Computed values

Compound; Space group; Theory; Volume per atom [A^3/atom]; experimental value
α-TiO; C2/m; r2SCAN+rVV10; 10.6; volume = 10.80 Å³/atom (diffraction)
ilmenite-type ZnSnO3; R-3; r2SCAN; 11.4; -
GaTh3Se3; Pm-3m; r2SCAN+rVV10; 29.8; -
NaLi2Bi; Fm-3m; r2SCAN+rVV10; 20.8; -